First-principles data

D022 TaAl3 in I4/mmm, 16 GPa | PBE+SOC | calculated energy gap 0.00 eV; vs expt.: TaAl3 (I4/mmm) at ambient pressure: band gap = 0 eV (metallic, no gap)
rutile (TiO2) | PBE+D3(BJ)-ATM (remark: doubtful) | effective mass of electrons 0.86 m₀; vs expt.: TiO2 (anatase, I41/amd): electron mass = 1 m_e (smallest effective mass, slightly oxygen-deficient)
stannite-type Cu2HgSnSe4, shear strain of +4.5% between the [100] and [001] directions | DFT-PBE | calculated energy gap 0.00 eV; vs expt.: unstrained Cu2HgSnSe4 (stannite, I-42m): band gap = 0.17 eV (300 K, direct)
WO3 in Pm-3m, -0.8% uniaxial strain along [001] | SevenNet-l3i5 (machine-learned potential) | volume 14.3 A^3/atom; vs expt.: unstrained WO3 (P21/c): volume = 13.24 Å³/atom (diffraction)
ZrTi6N7 in C2/m, (001) plane strained biaxially by -1.6% | PET-OMAD-S (machine-learned potential) | energy difference ΔE with respect to the unstrained lattice 7.532 meV per atom | half-trace of the in-plane stress tensor (compression negative) -7.933 GPa
ZrSiC2 in P-4m2 | SevenNet-0 (machine-learned potential) (remark: doubtful: it relaxed to a cell whose proportions differ from the given one's by over 8%) | elastic modulus C44 54.69 GPa
InGa2YN4 in P-42m | DFT-HSE06 | calculated Eg^dir 2.493 eV
InAlN2 in C2 | DFT-PBEsol | directionally averaged hole effective mass (harmonic mean) 0.332 m₀
Zr5Te2Se2 in C2/m, (100) plane strained biaxially by +2% | DFT-PBE | volume 24.3 A^3/atom
InGaAsSb in R3m, -1% biaxial strain in the (0001) plane | PET-OMat-S (machine-learned potential) | volume 29.8 A^3/atom
HfZrC2 in P4/mmm | DFT-PBEsol | volume 12.5 A^3/atom
HfGeSi2O8 in Immm | RPBE | volume 9.9 A^3/atom